Simulation summary

Within CHGNet 0.3.0+D3(BJ) (machine-learned potential), GaAl2N3 (P3m1, trigonal) is found to have a volume of 10.8 A^3/atom.

When Te (P3121) is measured, the volume is 33.99 Å³/atom (diffraction). trigonal Te (P3121) was studied in PET-OMat-S+D3(BJ) (machine-learned potential), where its volume equals 32.7 A^3/atom.

Within PBE, Rb6InAlO6 (Cm, monoclinic) is found to have a volume of 21.9 A^3/atom.

Within PBE, BaPd2SbBi (Pmm2, orthorhombic) is found to have a volume of 26.1 A^3/atom.